Computed values

Ti2Cu2WRu3 (#99) by SevenNet-0 (machine-learned potential) → second-order elastic constant C44 59.42 GPa, Poisson's ratio (Voigt–Reuss–Hill average) 0.413, longitudinal sound velocity v_l (polycrystalline) 5.072 km s⁻¹, polycrystalline transverse sound velocity 1.954 km s⁻¹, Debye temperature from elastic constants 271.4 K
TaZr4W5 (#123) by PET-MAD-S 1.6 (machine-learned potential) → second-order elastic constant C44 36.60 GPa, Poisson's ratio (Voigt–Reuss–Hill average) 0.402, longitudinal sound velocity v_l (polycrystalline) 3.639 km s⁻¹, polycrystalline transverse sound velocity 1.475 km s⁻¹, Debye temperature from elastic constants 188.5 K
B2 RuAl by DFT-PBEsol → second-order elastic constant C44 137.0 GPa, Poisson's ratio (Voigt–Reuss–Hill average) 0.276, longitudinal sound velocity v_l (polycrystalline) 6.830 km s⁻¹, polycrystalline transverse sound velocity 3.801 km s⁻¹, Debye temperature from elastic constants 533.5 K [expt.: Poisson's ratio = 0.28 (polycrystal, experimental column of Table 8)]
Co7Ni (#225) by DFT-PBEsol → second-order elastic constant C44 160.3 GPa, maximum local spin moment 1.623 μB, Poisson's ratio (Voigt–Reuss–Hill average) 0.305, longitudinal sound velocity v_l (polycrystalline) 6.271 km s⁻¹, polycrystalline transverse sound velocity 3.323 km s⁻¹, Debye temperature from elastic constants 507.1 K